How well do first-principles methods describe FeNbTe2 (Pmna)?

### Volume
| source | value | notes |
|---|---|---|
| expt. | 22.38 Å³/atom | diffraction |
| PBEsol | 22.27 Å³/atom | calculated |
| r2SCAN+rVV10 | 23.58 Å³/atom | calculated |
| r²SCAN | 24.72 Å³/atom | calculated |